tetragonal NaYF4 (space group #123)
functional: DFT-r2SCAN
E_form: -4.00 eV atom⁻¹
expt.: NaYF4 (alloy, P-6): formation enthalpy -2311 kJ/mol (298 K, oxide melt solution calorimetry)

orthorhombic Sr2Rh5B4 (space group #69)
functional: DFT-r2SCAN
calculated E_gap: 0.00 eV

Co5Ir3P4 (space group P-42m)
functional: DFT-PBE
V/N: 12.7 Å^3/atom

trigonal TlZrTe2 (space group #156)
functional: r2SCAN+rVV10
D_calc: 7.06 g/cm³
energy of cohesion: 4.07 eV atom⁻¹
Fermi-level density of states: 0.669 per eV per atom